Crystal	Symmetry	Method	Volume per atom [Å³ per atom]	measured
BiMg$_2$O$_2$(PO$_4$)	Cmcm	r²SCAN	12	BiMg2O2(PO4) (Pnma): volume = 12.25 Å³/atom (diffraction)
aluminum vanadium oxide (AlVO$_3$)	R$\bar{3}$	r²SCAN	9	-
Hg2NiTeO6	R-3	r2SCAN+U	12	-
Ti2ReB2	P4/mbm	r²SCAN	11	volume = 11.09 Å³/atom (diffraction)
ordered CaTe$_{0.25}$S$_{0.75}$	Pm$\bar{3}$m	HSE06	26	-
ordered Ga$_{0.5}$Al$_{1.5}$O$_3$	R3	r2SCAN+U	9	-
strontium magnesium uranium nitride (SrMg$_2$UN$_4$)	I$\bar{4}$2m	r²SCAN	14	-
praseodymium bismuth selenide (PrBi$_3$Se$_6$)	P2$_1$/m	r2SCAN+rVV10	29	-
Cu$_2$CdSnSeS$_3$	Cm	r²SCAN	22	-
intermetallic Ba$_2$AuIn$_5$	Cmcm	r²SCAN	30	-
intermetallic CaAu$_2$	Imma	r²SCAN	22	volume = 21.88 Å³/atom (diffraction)
intermetallic Sc$_3$Fe	Cmcm	r²SCAN	21	-
barium zinc antimonide (BaZnSb$_2$)	Pnma	r²SCAN	31	-
SrLa3Te4	R-3m	r2SCAN+rVV10	34	-
MgSiTeO$_6$	P$\bar{3}$1c	r²SCAN	10	-
erbium gallium sulfide (Er$_3$GaS$_6$)	Cmc2$_1$	r²SCAN	22	volume = 21.75 Å³/atom (diffraction)
intermetallic SrPdGa$_3$	Cmcm	r²SCAN	20	-
double perovskite Ba$_2$MnMoO$_6$	-	r²SCAN	14	volume = 13.69 Å³/atom (diffraction)
Pb$_5$TeO$_8$	P2$_1$/c	HSE06	18	-
Zn$_2$Ge$_3$O$_8$	P4$_3$32	HSE06	11	volume = 10.65 Å³/atom (diffraction)
intermetallic CaHg$_2$	P6/mmm	r²SCAN	25	-
CuCd(AsO$_4$)(OH)	Pnma	r2SCAN+U	11	-
intermetallic BaSn$_2$Bi	Cm	r2SCAN+rVV10	32	-
La$_2$OS$_2$	P2$_1$/c	r²SCAN	23	-